{"compound": "C2H5Cu2N5O5S", "space_group": "#14", "method": "r2SCAN+rVV10", "bulk elastic modulus [GPa]": 38}
{"compound": "Pt17Co12", "space_group": "#217", "method": "DFT (r2SCAN)", "bulk elastic modulus [GPa]": 237}
{"compound": "Mg24Dy5", "space_group": "#217", "method": "DFT (r2SCAN)", "bulk elastic modulus [GPa]": 42}
{"compound": "ZnCuPt2Sc4", "space_group": "#166", "method": "DFT (r2SCAN)", "bulk elastic modulus [GPa]": 120}
{"compound": "InCoTi", "space_group": "#189", "method": "DFT (r2SCAN)", "bulk elastic modulus [GPa]": 131}
{"compound": "Al9Rh2La3", "space_group": "#71", "method": "DFT (r2SCAN)", "bulk elastic modulus [GPa]": 87}
{"compound": "Ca2AuSi3", "space_group": "Fmmm", "method": "DFT (r2SCAN)", "bulk elastic modulus [GPa]": 76}
{"compound": "Cu2Pt2Ti", "space_group": "#12", "method": "DFT (r2SCAN)", "bulk elastic modulus [GPa]": 207}
{"compound": "CrB4", "space_group": "Pnnm", "lab value": "bulk modulus 230 GPa (powder, high-pressure X-ray diffraction)", "method": "DFT (r2SCAN)", "bulk elastic modulus [GPa]": 282}
{"compound": "ReCsF8", "space_group": "#129", "method": "DFT (r2SCAN)", "bulk elastic modulus [GPa]": 16}
{"compound": "PtNb14Ta", "space_group": "#65", "method": "DFT (r2SCAN)", "bulk elastic modulus [GPa]": 185}
{"compound": "AlMoHf", "space_group": "#74", "method": "DFT (r2SCAN)", "bulk elastic modulus [GPa]": 163}